r2SCAN+rVV10 gives RuSF2 (space group P21/c) a formation enthalpy of -1.42 eV per atom. r²SCAN gives Y4GeN3 (space group P63/mmc) a formation enthalpy of -1.64 eV per atom. r2SCAN+rVV10 gives NiAs-type PtSb (space group P63/mmc) (NSP calculation) a formation enthalpy of -0.42 eV per atom. Experiment gives PtSb (P63/mmc) a formation enthalpy of -105 kJ/mol (298.15 K, direct synthesis calorimetry). r²SCAN predicts that Ta3S2 (space group I4/mmm) has a formation enthalpy of -0.73 eV per atom.